DFT results

With r2SCAN+rVV10, we obtain for orthorhombic ordered Mg<sub>0.5</sub>Hg<sub>0.5</sub>F<sub>2</sub> (space group Cmc2<sub>1</sub>, No. 36) a V/N of 12 Å^3/atom.

Calculations on α-GeSe with optB86b-vdW yield a V/N of 23 Å^3/atom. In experiments on it, the volume is 22.91 Å³/atom (diffraction).

Calculations on monoclinic In<sub>11</sub>PdZn<sub>12</sub>Ag<sub>12</sub>Se<sub>36</sub> (space group Cm, No. 8) with r2SCAN+rVV10 yield a V/N of 26 Å^3/atom.

With r2SCAN+D4, we obtain for triclinic AsTeSe<sub>2</sub> (space group P1, No. 1) a V/N of 34 Å^3/atom.

With r²SCAN, we obtain for rutile-type FeO<sub>2</sub> a V/N of 10 Å^3/atom. As measured, FeO2 (P1) has a volume of 14.21 Å³/atom (diffraction).

With r²SCAN, we obtain for tetragonal Ga<sub>7</sub>Sr<sub>2</sub>Li (space group P-4m2, No. 115) a V/N of 21 Å^3/atom.

With r2SCAN+rVV10, we obtain for Bi4GeTe7 (space group P-3m1) a V/N of 34 Å^3/atom.

Calculations on tetragonal RuLiP (space group P4/nmm, No. 129) with r²SCAN yield a V/N of 15 Å^3/atom.